cubic LiRhAl₂ (Fm3̄m) / GGA-PBEsol / average volume per atom: 13.4 Å³/atom [experimental value: volume 13.35 Å³/atom (diffraction)]
NaCl-type calcium sulfide / GGA-PBE / average volume per atom: 23.3 Å³/atom [experimental value: volume 23.03 Å³/atom (diffraction)]
orthorhombic Mo₂CSi (Pmm2) / r²SCAN / average volume per atom: 12.8 Å³/atom
tetragonal Hf₂Au (I4/mmm) / PET-MAD-S 1.6 (machine-learned potential) / average volume per atom: 20.3 Å³/atom [experimental value: volume 20.19 Å³/atom (diffraction)]